Simulation summary

Formula  Symmetry  Functional  Average volume per atom [A^3/atom]  lab value
Ag2SnGeSi2P6  P1  HSE06  21  -
Al3Ag  Pmmn  r2SCAN  16  -
NdKS2  R-3m  r2SCAN  28  volume = 27.39 Å³/atom (301 K, diffraction)
Al4CoRuSc3  P-6  r2SCAN  17  -
strontium tungstate (SrWO4)  Cmc21  PBEsol  13  -
Mo3RuCN  C2  r2SCAN  12  -
Ga4RhLaGe2  P4/mmm  PBEsol  19  -
Mn4W2GeSi  P4/mmm  r2SCAN  12  -